| compound | space group | system | method | remark | result | observed |
|---|---|---|---|---|---|---|
| In4SbPBi2 | I-4 | +3% (001) biaxial strain, out-of-plane dimension fixed | DFT (PBEsol) | - | lowest optical phonon frequency at Γ (imaginary shown as negative) 34.00 1/cm | - |
| ZnGaSbTe | R3m | - | DFT (PBEsol) | - | ΔE_f -0.24 eV/atom | - |
| LiAgIn2Se4 | I-4 | - | DFT (PBEsol) | - | Debye characteristic temperature from elastic data 182.3 K | - |
| BaNiSn3 | I4mm | (001) in-plane biaxial strain of +1% | vdW-DF-cx | - | near-Fermi-level density of states (DOS, window half-width ≈ 0.2 eV) 0.385 states/eV per atom; strain-induced change in total energy 1.985 meV atom⁻¹; direction-averaged in-plane stress σ_ip (positive for tension) 1.127 GPa | - |
| Ag4TeSe | P4mm | - | rVV10 | - | average volume per atom 26.4 A^3/atom | - |
| YScSi2 | Amm2 | keeping the YScGe2 lattice | MS-B86bl | - | theoretical energy gap 0.00 eV | - |
| Rb2HgGeSe4 | I-4 | - | HLE17 | - | electron band mass 0.50 m_0 | - |
| ZnCdSn2P3As | P1 | (001) in-plane biaxial strain of +1% | hybrid DFT (HSE06) | - | unit-cell parameter a 5.894 Å; b-axis lattice constant 5.915 Å; unit cell dimension c 7.085 Å; mass density 4.838 g/cm³; mean NN distance 2.479 Å; shortest Cd nearest-neighbour distance 2.568 Å | - |
| Zr3Cu | P4/mmm | - | hybrid DFT (HSE06) | - | lowest optical phonon frequency at Γ (imaginary shown as negative) 99.84 1/cm | - |
| Ga2TeSe | P4mm | - | WC | - | near-Fermi-level density of states (DOS, window half-width ≈ 0.2 eV) 0.396 states/eV per atom; mean magnitude of the group velocity on the Fermi surface 8.718 10⁵ m/s | - |
| Mg2CdZn3S6 | P3m1 | - | DFT (r2SCAN) | - | unit-cell parameter a 3.924 Å; unit cell dimension c 19.37 Å; mass density 3.532 g/cm³; mean NN distance 2.384 Å | - |
| V2MoCu | Fm-3m | - | SG4 | - | theoretical energy gap 0.00 eV | - |
| Ga4AlN5 | R3m | - | hybrid DFT (HSE06) | - | theoretical energy gap 3.37 eV | Al0.2Ga0.8N (alloy, P63mc): band gap = 3.81 eV (film, photoluminescence peak) |
| GaGeSb | R-3m | - | r2SCAN+SOC | - | average volume per atom 26.9 A^3/atom | - |
| MgHgZn3S5 | R3m | - | DFT (r2SCAN) | - | hole eff. mass (directional harmonic avg.) 0.551 m_0 | - |
| Eu2Mg4AgAu | Amm2 | - | PET-OMat-S (machine-learned potential) | - | ΔE_f -0.38 eV/atom | - |
| NiMoF6 | R-3 | - | r2SCAN+rVV10 | - | largest local magnetic moment (spin contribution) 1.727 μ_B | - |
| RuIn2 | Fddd | - | MS1 | - | average volume per atom 18.1 A^3/atom | - |
| half-Heusler HfIrBi | F-43m | - | N12 | - | ΔE_f -0.55 eV/atom | - |
| MgGeO3 | P2_1/m | - | DFT-LDA | - | theoretical smallest direct gap 3.116 eV | MgGeO3 (Pbca): optical gap = 5.68 eV (polycrystal, 295 K, diffuse reflectance) |
| LaAlGe | I4_1md | - | BEEF-vdW | - | near-Fermi-level density of states (DOS, window half-width ≈ 0.4 eV) 0.372 states/eV per atom | - |
| CdZn2Se3 | Imm2 | P = 4 GPa | DFT (PBEsol) | doubtful | static dielectric constant ε_0 10.0 | - |
| InSbO3 | R3m | P = 3 GPa | DD-PBE0 | - | theoretical energy gap 5.22 eV | - |
| NaAlSiO4 | I-4 | - | revTPSS | - | average volume per atom 13.6 A^3/atom | NaAlSiO4 (P32): volume = 13.44 Å³/atom (300 K, diffraction) |